Pt5In [P-62m] was studied in DFT-LDA, where its mean density of states in a window of roughly ±0.2 eV centred on EF equals 1.058 states/eV per atom.

Within DFT (r2SCAN), Be2Cd2SeTe3 [Fmm2] is found to have a reciprocal of the direction-averaged inverse hole effective mass of 0.292 m0, a Voigt–Reuss–Hill shear modulus of 23.74 GPa, a Young's modulus (Voigt–Reuss–Hill average) of 61.84 GPa, a Poisson's ratio (Voigt–Reuss–Hill average) of 0.302 and an isotropic aggregate VP of 3.929 km s⁻¹.

Within rigid-ion Morse (force field), ordered Sn0.25Ge0.75O2 [P2/m] is found to have a mean atomic volume of 10 Å3/atom.

Within SCAN, Ga2Sb [P63/mmc] (uniaxial [0001] strain of -1.2%) is found to have a mean atomic volume of 22 Å3/atom.

Hg3STe2 [P63mc] was studied in Stillinger-Weber (force field), where its Voigt–Reuss–Hill shear modulus equals 16.11 GPa, its Young's modulus (Voigt–Reuss–Hill average) equals 43.53 GPa, its elastic stiffness c11 equals 70.85 GPa, its elastic stiffness c12 equals 39.45 GPa, its elastic stiffness c13 equals 35.50 GPa and its elastic stiffness c33 equals 76.09 GPa.

CuGaSTe [P-3m1] was studied in DFT-LDA, where its formation energy from the elements equals -0.1 eV/atom.

Within DFT (PBEsol), Mo2C [P-3m1] is found to have a mean density of states in a window of roughly ±0.2 eV centred on EF of 0.484 states/eV per atom and an average electron speed at the Fermi level of 6.240 10⁵ m/s.

Within DFT (r2SCAN), Ba2TiNbO6 [Fm-3m] (at 4 GPa) is found to have a mean density of states in a window of roughly ±0.2 eV centred on EF of 0.214 states/eV per atom.

NiCu3In2 [P-3m1] ((10-10) plane strained biaxially by +2.4%) was studied in BLYP, where its mean atomic volume equals 16 Å3/atom.

Within PBEsol+D3, Mg3Cd3SeTe5 [P3m1] is found to have a conduction-band effective mass of 0.13 m0.

Within DFT (PBEsol), TiHfTaGe6 [P2] (at p = 3 GPa) is found to have a mean atomic volume of 16 Å3/atom.

Within hybrid DFT (HSE06), CaScCuTe3 [Cmcm] is found to have a calculated direct band gap of 1.183 eV.

YVO4 [I41/amd] was studied in DFT (r2SCAN), where its mean atomic volume equals 13 Å3/atom. In experiments on it, the volume is 13.28 Å³/atom (diffraction).

Cd2AlBiO6 [R3] was studied in DFT (r2SCAN) (remark: without LO-TO splitting), where its maximum zone-center phonon frequency (no LO-TO splitting) equals 619 cm-1.

Ca2Au [Cmce] (-0.5% uniaxial strain along [100]) was studied in DFT-LDA, where its mean density of states in a window of roughly ±0.2 eV centred on EF equals 0.802 states/eV per atom.

K3GeSe3 [C2/m] ((010) plane strained biaxially by -1.2%) was studied in DFT-LDA, where its strain energy per atom equals 1.355 meV per atom and its average in-plane stress (tensile positive) equals -0.648 GPa.

Within MACE-MPA-0 (machine-learned potential), Na2Pd3O4 [Immm] ([001] axis strained by +2%, remaining dimensions unchanged) is found to have a strain energy per atom of 2.208 meV per atom and a stress along the uniaxial loading direction (positive for tension) of 2.686 GPa.

Within DFT (PBEsol), BeCd4S5 [I-4m2] is found to have a bulk elastic modulus of 66 GPa.

ordered ZnSn0.75Ge0.25N2 [P1] (at p = 15 GPa) was studied in DFT (r2SCAN) (remark: without LO-TO splitting), where its maximum zone-center phonon frequency (no LO-TO splitting) equals 778 cm-1.

Within hybrid DFT (HSE06), Sr2HfS4 [Pbam] is found to have a calculated direct band gap of 2.434 eV.

CaCd2Zn2Se5 [R3m] was studied in DFT (PBEsol) (remark: doubtful), where its average high-frequency dielectric constant equals 6.995 and its static refractive index n(0) averaged over directions equals 2.645.

Sr2ScTaO6 [I4/m] was studied in HISS+SOC, where its calculated direct band gap equals 5.839 eV.

Within r2SCAN+D3(BJ), GeCl4 [I-42m] (remark: without LO-TO splitting) is found to have a maximum zone-center phonon frequency (no LO-TO splitting) of 436 cm-1.

Nb3VW2 [P3m1] was studied in DFT (PBEsol), where its mean density of states in a window of roughly ±0.4 eV centred on EF equals 1.002 states/eV per atom, its Voigt–Reuss–Hill shear modulus equals 52.82 GPa, its Young's modulus (Voigt–Reuss–Hill average) equals 147.1 GPa, its ω_max(Γ) of the simulation cell equals 265.1 cm-1, its mixing energy relative to V2W and Nb2W in the P-3m1 structure equals 28.70 meV per atom and its Poisson's ratio (Voigt–Reuss–Hill average) equals 0.392.